* delafossite ScCuO2 (space group R-3m, rhombohedral): sX-LDA theoretical smallest direct gap 4.191 eV [measured: optical gap = 3.88 eV (3-layer polytype, powder, UV-vis absorption spectra)]